Relaxed structures from a DFT study of γ-InSe (R3m) with N on 2% of the Se sites (3.4×10²⁰ cm⁻³); bulk layered crystal, periodic array of neutral dopants, site beside 3 In (in its layer's lower half, along z), at the undoped r2SCAN+rVV10 lattice

They can include metastable forms, forms that only their symmetry keeps from distorting, and reference structures, such as a clean host or a free molecule. Many lattices were held, and may come from another functional.

A doped cell (50 In, 1 N and 49 Se atoms, net moment 1 μB), relaxed in r2SCAN+rVV10 on the undoped crystal's lattice:
100
Lattice="-10.048 -5.8012 8.4174 -10.048 5.8012 -8.4174 0 -11.6024 -8.4174" pbc="T T T"
In -10.054 -5.805 -14.071
Se -12.064 -6.965 -12.798
Se -8.038 -6.962 -12.806
Se -10.049 -3.48 -12.806
Se -16.089 -9.289 -9.718
Se -12.061 -9.29 -9.705
Se -8.038 -9.281 -9.714
Se -4.016 -9.29 -9.705
Se -14.076 -5.8 -9.705
Se -10.048 -5.801 -9.709
Se -6.029 -5.801 -9.709
Se -12.056 -2.321 -9.714
Se -8.038 -2.321 -9.709
Se -10.054 1.167 -9.705
In -14.074 -8.125 -8.448
In -10.048 -8.124 -8.444
In -6.028 -8.124 -8.444
In -12.06 -4.64 -8.444
In -8.038 -4.641 -8.441
In -10.05 -1.158 -8.444
In -16.071 -11.606 -5.654
In -8.038 -11.605 -5.655
In -18.086 -8.115 -5.654
In -14.066 -8.121 -5.656
In -10.046 -8.126 -5.657
In -6.031 -8.126 -5.657
In -2.011 -8.121 -5.656
In -12.06 -4.637 -5.657
In -8.038 -4.641 -5.654
In -4.017 -4.637 -5.657
In -14.07 -1.159 -5.655
In -10.052 -1.16 -5.657
In -6.024 -1.16 -5.657
In -8.038 2.319 -5.656
In -12.027 -11.647 -5.644
In -4.05 -11.647 -5.644
In -16.1 -4.592 -5.644
In -12.112 2.316 -5.644
Se -14.061 -12.766 -4.381
Se -10.005 -12.836 -4.399
Se -6.072 -12.836 -4.399
Se -16.076 -9.282 -4.388
Se -12.05 -9.301 -4.397
Se -8.038 -9.286 -4.385
Se -4.026 -9.301 -4.397
Se -18.086 -5.794 -4.381
Se -14.08 -5.786 -4.397
Se -10.05 -5.803 -4.39
Se -6.026 -5.803 -4.39
Se -1.997 -5.786 -4.397
Se -12.061 -2.319 -4.385
Se -8.038 -2.318 -4.39
Se -4.016 -2.319 -4.385
Se -16.119 -2.247 -4.399
Se -14.152 1.16 -4.399
Se -10.068 1.164 -4.397
Se -6.009 1.164 -4.397
Se -10.036 -15.09 -1.3
Se -12.049 -11.601 -1.288
Se -8.038 -11.599 -1.289
Se -14.068 -8.122 -1.297
Se -10.04 -8.116 -1.282
Se -6.037 -8.116 -1.282
Se -16.071 -4.634 -1.288
Se -12.049 -4.637 -1.282
Se -8.038 -4.641 -1.319
Se -4.028 -4.637 -1.282
Se -14.065 -1.162 -1.289
Se -10.047 -1.17 -1.282
Se -6.029 -1.17 -1.282
Se -2.012 -1.162 -1.289
Se -18.086 -1.146 -1.3
In -12.051 -13.927 -0.03
In -8.038 -13.919 -0.024
In -14.065 -10.441 -0.027
In -10.043 -10.434 -0.015
In -6.034 -10.434 -0.015
In -16.075 -6.96 -0.027
In -12.06 -6.963 -0.025
In -4.017 -6.963 -0.025
In -8.038 -6.939 -0.003
In -18.086 -3.473 -0.03
In -14.057 -3.481 -0.015
In -10.028 -3.492 -0.003
In -6.049 -3.492 -0.003
In -2.019 -3.481 -0.015
In -16.074 -0.002 -0.024
In -12.053 -0.008 -0.015
In -8.038 0.003 -0.025
In -4.024 -0.008 -0.015
In -10.025 -10.393 2.773
In -12.055 -6.96 2.762
In -8.038 -6.709 2.811
In -9.829 -3.607 2.811
In -6.248 -3.607 2.811
In -14.013 -3.485 2.773
N -8.038 -4.641 3.356
Se -10.006 -8.048 4.018
Se -11.973 -4.642 4.018
In -10.051 -5.803 8.394

A doped cell (50 In, 1 N and 49 Se atoms, net moment 1 μB), relaxed in r2SCAN+rVV10 on the undoped crystal's lattice:
100
Lattice="-10.048 -5.8012 8.4174 -10.048 5.8012 -8.4174 0 -11.6024 -8.4174" pbc="T T T"
In -10.051 -5.803 -14.072
Se -12.059 -6.962 -12.799
Se -8.034 -6.959 -12.811
Se -10.043 -3.479 -12.811
Se -12.144 -9.28 -9.693
Se -8.062 -9.278 -9.701
Se -3.996 -9.278 -9.701
Se -14.109 -5.877 -9.693
Se -10.055 -5.805 -9.715
Se -6.029 -5.801 -9.709
Se -12.066 -2.343 -9.701
Se -8.038 -2.321 -9.709
Se -10.033 1.179 -9.701
N -16.077 -9.282 -9.029
In -16.077 -11.348 -8.481
In -17.866 -8.249 -8.481
In -14.287 -8.249 -8.481
In -10.102 -8.126 -8.45
In -6.029 -8.125 -8.449
In -12.089 -4.686 -8.45
In -8.045 -4.645 -8.444
In -10.051 -1.158 -8.449
In -16.077 -11.582 -5.667
In -12.054 -11.604 -5.655
In -18.069 -8.132 -5.667
In -14.085 -8.132 -5.667
In -10.054 -8.124 -5.661
In -6.029 -8.126 -5.66
In -2.004 -8.124 -5.661
In -16.077 -4.637 -5.655
In -12.062 -4.645 -5.661
In -8.042 -4.643 -5.658
In -4.016 -4.643 -5.658
In -10.052 -1.158 -5.66
In -6.029 -1.157 -5.658
In -8.037 2.327 -5.661
In -8.036 -11.608 -5.648
In -4.021 -11.608 -5.648
In -14.07 -1.156 -5.648
In -12.063 2.321 -5.648
Se -14.071 -12.76 -4.393
Se -10.047 -12.763 -4.382
Se -6.029 -12.774 -4.375
Se -16.077 -9.282 -4.352
Se -12.062 -9.28 -4.393
Se -8.041 -9.282 -4.39
Se -4.017 -9.282 -4.39
Se -18.086 -5.806 -4.393
Se -14.068 -5.806 -4.393
Se -10.05 -5.803 -4.39
Se -6.029 -5.803 -4.394
Se -2.007 -5.803 -4.39
Se -16.077 -2.319 -4.382
Se -12.059 -2.322 -4.39
Se -8.04 -2.32 -4.394
Se -4.018 -2.32 -4.394
Se -14.077 1.166 -4.375
Se -10.047 1.162 -4.39
Se -6.029 1.163 -4.39
Se -9.961 -15.081 -1.276
Se -7.997 -11.679 -1.276
Se -12.051 -11.606 -1.297
Se -14.068 -8.122 -1.292
Se -10.039 -8.144 -1.284
Se -6.029 -8.125 -1.29
Se -16.077 -4.633 -1.297
Se -12.072 -4.622 -1.284
Se -8.042 -4.643 -1.292
Se -4.015 -4.643 -1.292
Se -10.051 -1.159 -1.29
Se -6.029 -1.156 -1.292
Se -2.007 -1.159 -1.29
Se -18.041 -1.086 -1.276
Se -14.112 -1.086 -1.276
In -12.003 -13.928 -0.033
In -10.017 -10.487 -0.033
In -14.06 -10.446 -0.027
In -6.029 -10.447 -0.024
In -16.077 -6.954 -0.027
In -12.054 -6.96 -0.032
In -8.038 -6.964 -0.02
In -4.02 -6.964 -0.02
In -10.05 -3.479 -0.02
In -6.029 -3.481 -0.034
In -2.007 -3.479 -0.02
In -18.063 -3.431 -0.033
In -14.09 -3.431 -0.033
In -12.062 0.003 -0.024
In -8.041 0.001 -0.02
In -4.017 0.001 -0.02
In -10.043 -10.446 2.756
In -12.054 -6.959 2.757
In -8.035 -6.957 2.769
In -14.068 -3.474 2.756
In -10.042 -3.48 2.769
In -6.029 -3.481 2.753
Se -10.047 -8.124 4.027
Se -12.059 -4.639 4.027
Se -8.029 -4.635 4.042
In -10.044 -5.799 8.393
